Calculated properties

Crystal, Symmetry, System, Functional, Remark, Result, lab value
La-Ir-In compound La₂Ir₂In, "P4/mbm, No. 127", -, r²SCAN, -, shear modulus 30 GPa; Young's modulus 81 GPa, -
Al₄SiC₄, "P6₃mc, No. 186", -, GGA-PBE, -, shear modulus 110.3 GPa; Young's modulus 267 GPa, -
CsCu₂IBr₂, "P2₁/m, No. 11", -, r2SCAN+rVV10, -, density 5.09 g/cm³; energy above competing phases -7 meV/atom; cohesive energy 3.13 eV/atom, -
rhombohedral KIO3, R3m, -, r²SCAN, -, volume 17.9 Å³/atom, KIO3 (P1): volume 17.76 Å³/atom (diffraction)
Pt₃SbSe₅, "R3, No. 146", -, r²SCAN, -, share of Se p in the states at the Fermi level 60 %, -
sodium magnesium gallium sulfide NaMg₂GaS₄, "I-4, No. 82", -, HSE, -, calculated band gap 3.73 eV, -
nickel chromium oxide NiCrO₃, "R3c, No. 161", -, r2SCAN+rVV10, -, net magnetic moment 0.80 μB/atom, -
iron tantalum oxide FeTaO₄, "I4₁md, No. 109", -, a study of an altermagnet's splitting in HSE06 (with r2SCAN+U's k-mesh correction), from a coarse k-mesh, mean altermagnetic splitting in HSE06 0.119 eV, -
Li₇Si₂O₆(AsO₄), "Cm, No. 8", -, the RPA on the volume (on PBEsol's orbitals), -, volume by the RPA 10.04 Å³ per atom, -
barium copper oxide BaCuO₂, "Cmcm, No. 63", -, PBE+D3, -, net magnetic moment 0.00 μB/atom, -
cerium iron rhenium nitride Ce₂FeReN₆, "P2₁/c, No. 14", -, r²SCAN, -, volume 11.3 Å³/atom, -
Ca-Rh-Bi compound Ca₂Rh₂Bi, "C2/c, No. 15", -, r²SCAN, -, net magnetic moment 0.00 μB/atom, -
orthorhombic YMnO3, Pnma, -, r²SCAN, -, calculated band gap 0.95 eV, "YMnO3 (P63cm): optical gap 1.35 eV (powder, absorption edge)"
Y-Ni-Al compound YNi₃Al₂, "P6/mmm, No. 191", -, r²SCAN, -, formation energy -0.61 eV/atom, -
V-Fe compound VFe₃, "Fm-3m, No. 225", -, GGA-PBE, -, formation energy -0.13 eV/atom, -
Mn2Zn4As2Te3, I-4m2, -, r²SCAN, -, largest atomic moment 4.03 μB; magnetisation 0.00 T; lead of parallel spins over the best other order -415 meV per magnetic atom, -
bismuth copper sulfide BiCuS₂, "R-3m, No. 166", -, HSE, -, calculated band gap 1.07 eV, BiCuS2 (Pnma): band gap 1.65 eV (approximate value)
cesium potassium zinc telluride CsKZnTe₂, "I4mm, No. 107", start: HSE06, GW (G0W0@HSE06), -, calculated band gap 3.71 eV, -
cesium strontium copper carbide CsSrCuC₄, "Cm, No. 8", -, HSE, -, calculated least direct gap 3.80 eV, -
rubidium potassium cadmium antimonide RbK₂Cd₃Sb₃, "P-6m2, No. 187", -, HSEsol, -, net magnetic moment 0.00 μB/atom, -
strontium calcium germanide SrCaGe, "Pnma, No. 62", -, GGA-PBE, -, density 3.58 g/cm³; energy above competing phases -36 meV/atom; cohesive energy 3.03 eV/atom, -
potassium niobium oxide KNb₃O₆, "P-62m, No. 189", -, r²SCAN, -, density 4.42 g/cm³; energy above competing phases 87 meV/atom; cohesive energy 6.32 eV/atom, -
Ce-Ni-Cu-Al compound CeNi₂Cu₂Al, "Cmmm, No. 65", -, r²SCAN, -, volume 14.9 Å³/atom, -
lutetium selenide Lu₂Se₃, "Pnma, No. 62", -, HSE, -, calculated least direct gap 1.45 eV, -
SrVTcB6, Imm2, -, "PBEsol, at 300 K with vibrations", -, volume at 300 K with vibrations by PBEsol 10.10 Å³ per atom, -
silver chromium selenide AgCrSe₂, "R3m, No. 160", -, r2SCAN+rVV10, -, volume 20.8 Å³/atom, "volume 20.66 Å³/atom (4 K, diffraction)"
Na3SbTe4, P-43m, -, GGA-PBE, -, density 2.54 g/cm³; energy above competing phases 104 meV/atom; cohesive energy 2.44 eV/atom, -
cesium sodium tin telluride CsNaSnTe₅, "I4/mcm, No. 140", -, r²SCAN, -, formation energy -0.61 eV/atom, -
LiMoNF5, P-1, -, r²SCAN, -, volume 14.5 Å³/atom, -
CsTlTe2, I4/mcm, -, r2SCAN+rVV10, -, bulk modulus 18 GPa, -
calcium yttrium tantalum nitride CaYTa₂N₄, "Pnnm, No. 58", -, r²SCAN, -, density 9.49 g/cm³; energy above competing phases 27 meV/atom; cohesive energy 6.69 eV/atom; states at Fermi level 0.26 per eV per atom, -
barium chromium arsenide BaCrAs₂, "Imm2, No. 44", -, GGA-PBE, -, volume 24.6 Å³/atom, -